Simulation summary

Cu₂Ga₂Te₃S (space group C2, No. 5) was studied in PBEsol, where its calculated smallest direct gap equals 0.406 eV.

Within M06, ZrAs₂O₆F₂ (space group P3̄m1, No. 164) is found to have a calculated smallest direct gap of 6.659 eV.

Within DD-RSH-CAM, SrZnOTe (space group P6₃mc, No. 186) is found to have a calculated smallest direct gap of 3.292 eV.

MgZn₂O₃ (space group I4/mmm, No. 139) (biaxial ε_∥ = +1.6%, (001) plane) was studied in B1WC, where its calculated smallest direct gap equals 4.023 eV. Measurements on MgZn2O3 (alloy, P63mc) find a band gap of 3.99 eV (film, optical transmission).

CaMgRb₂I₆ (space group Pm, No. 6) was studied in rVV10, where its calculated smallest direct gap equals 2.695 eV.

Within OFR2, rhodium diarsenide (space group P2₁/c, No. 14) is found to have a calculated smallest direct gap of 0.521 eV. When RhAs2 (P21/c) is measured, the optical gap is 1.15 eV (300 K, direct).

Rb₂BaPtO₄ (space group I4̄m2, No. 119) was studied in HSE03 (remark: doubtful), where its calculated smallest direct gap equals 0.385 eV.

Ba₃ZnN₂O (space group P4/mmm, No. 123) was studied in GW (G0W0@HSE06), where its calculated smallest direct gap equals 1.545 eV.

Within DD-r2SCANH, Li₂InBr₃ (space group P4̄m2, No. 115) (under 4 GPa pressure) is found to have a calculated smallest direct gap of 4.725 eV.

Ag₂NaAsSe₄ (space group I4̄, No. 82) (keeping the Ag₂CuAsSe₄ lattice) was studied in HSE06, where its calculated smallest direct gap equals 1.403 eV.

Within HSE06, orthorhombic silver aluminum oxide is found to have a calculated smallest direct gap of 2.604 eV.

Ga2Al3P4As (space group Imm2) (at 4 GPa) was studied in r2SCAN+rVV10, where its calculated smallest direct gap equals 1.778 eV.

Within PBEsol, strontium telluride (space group Pm3̄m, No. 221) (keeping the BaTe lattice) is found to have a calculated smallest direct gap of 0.464 eV. Experimentally, unstrained SrTe (Fm-3m) has a smallest direct gap of 3.6 eV (optical spectroscopy).

Within DD-r2SCANH, In2GaAl2N5 (space group R3m) (+2% uniaxial strain along [1-100], other dimensions held) is found to have a calculated smallest direct gap of 2.258 eV.

Within DD-RSH-CAM, sodium metaborate (space group Cmc2₁, No. 36) (uniaxial strain ε = -1.5% along [010]) is found to have a calculated smallest direct gap of 9.349 eV.

LaSc₃InN₅ (space group Imm2, No. 44) was studied in DD-r2SCANH+SOC, where its calculated smallest direct gap equals 1.085 eV.